{"compound": "InAl2P3", "space_group": "Imm2", "method": "r2SCANh", "cell volume per atom [Å3/atom]": 22}
{"compound": "wurtz-kesterite Li2ZnSnSe4", "method": "r2SCAN+rVV10", "cell volume per atom [Å3/atom]": 24, "lab value": "volume 24.45 Å³/atom (296 K, diffraction)"}
{"compound": "Nd3GdAl4O12", "space_group": "Pm", "method": "DFT (r2SCAN)", "cell volume per atom [Å3/atom]": 11}
{"compound": "SrAg2", "space_group": "Imma", "method": "OFR2", "cell volume per atom [Å3/atom]": 25, "lab value": "volume 25.57 Å³/atom (diffraction)"}
{"compound": "Na2HgGeTe4", "space_group": "I-4", "method": "HSEsol", "cell volume per atom [Å3/atom]": 35}
{"compound": "LaBO3", "space_group": "Pnma", "method": "DFT (r2SCAN)", "cell volume per atom [Å3/atom]": 12, "lab value": "volume 12.52 Å³/atom (diffraction)"}
{"compound": "InAsO3", "space_group": "R3m", "method": "HSEsol", "cell volume per atom [Å3/atom]": 15}
{"compound": "CdZnGe2P4", "space_group": "P21212", "method": "hybrid DFT (HSE06)", "cell volume per atom [Å3/atom]": 21}
{"compound": "La5Sn3", "space_group": "P63/mcm", "method": "r2SCAN+rVV10", "cell volume per atom [Å3/atom]": 34}
{"compound": "NaCoAs", "space_group": "P4/nmm", "method": "DFT (LDA)", "cell volume per atom [Å3/atom]": 16}
{"compound": "LaIrIn2", "space_group": "Pbcm", "system": "NSP calculation", "method": "DFT (r2SCAN)", "cell volume per atom [Å3/atom]": 23}
{"compound": "CsCl-type MgRh", "method": "DFT (r2SCAN)", "cell volume per atom [Å3/atom]": 15, "lab value": "volume 14.88 Å³/atom (diffraction)"}
{"compound": "GeSeS", "space_group": "P21/c", "method": "hybrid DFT (HSE06)", "cell volume per atom [Å3/atom]": 30}
{"compound": "Sc3Ni2Zn3", "space_group": "Cmcm", "method": "DFT (r2SCAN)", "cell volume per atom [Å3/atom]": 16}
{"compound": "Sc10As3Te3", "space_group": "P-62m", "method": "DFT (r2SCAN)", "cell volume per atom [Å3/atom]": 21}
{"compound": "Ba3FeMoO7", "space_group": "I4mm", "method": "r2SCAN+U", "cell volume per atom [Å3/atom]": 15}
{"compound": "Y2MoO5", "space_group": "Pnma", "method": "r2SCAN+U", "cell volume per atom [Å3/atom]": 11}
{"compound": "zircon-type NbBO4", "method": "r2SCAN+rVV10", "cell volume per atom [Å3/atom]": 9, "lab value": "volume 8.81 Å³/atom (diffraction)"}
{"compound": "In2GeTe", "space_group": "I-42d", "method": "DFT (r2SCAN)", "cell volume per atom [Å3/atom]": 33}
{"compound": "Bi2FeO6", "space_group": "P321", "method": "r2SCAN+U", "cell volume per atom [Å3/atom]": 13}
{"compound": "Zr3SnO8", "space_group": "P2", "method": "DFT (r2SCAN)", "cell volume per atom [Å3/atom]": 12}
{"compound": "HfTaRe", "space_group": "Imma", "method": "DFT (r2SCAN)", "cell volume per atom [Å3/atom]": 18}
{"compound": "Fe5Pt", "space_group": "Cmmm", "method": "DFT (r2SCAN)", "cell volume per atom [Å3/atom]": 13}
{"compound": "tetragonal BaO2", "space_group": "I4/mmm", "method": "PBE0", "cell volume per atom [Å3/atom]": 17, "lab value": "volume 16.52 Å³/atom (diffraction)"}
{"compound": "Na6MgCl8", "space_group": "Fm-3m", "method": "hybrid DFT (HSE06)", "cell volume per atom [Å3/atom]": 24}
{"compound": "Li3Sr3Ag", "space_group": "Imm2", "method": "DFT (r2SCAN)", "cell volume per atom [Å3/atom]": 35}
{"compound": "NaB6", "space_group": "Pm-3m", "method": "DFT (r2SCAN)", "cell volume per atom [Å3/atom]": 10}
{"compound": "Sc7P3", "space_group": "P63mc", "method": "DFT (r2SCAN)", "cell volume per atom [Å3/atom]": 20}
{"compound": "Rb3Au7", "space_group": "Cmmm", "method": "DFT (r2SCAN)", "cell volume per atom [Å3/atom]": 28, "lab value": "volume 26.86 Å³/atom (diffraction)"}
{"compound": "ScHf5N5", "space_group": "R3m", "method": "DFT (r2SCAN)", "cell volume per atom [Å3/atom]": 13}
{"compound": "Sc2Cu5Al5", "space_group": "P-6m2", "method": "DFT (r2SCAN)", "cell volume per atom [Å3/atom]": 15}
{"compound": "Ta2W5", "space_group": "R-3m", "method": "DFT (r2SCAN)", "cell volume per atom [Å3/atom]": 16}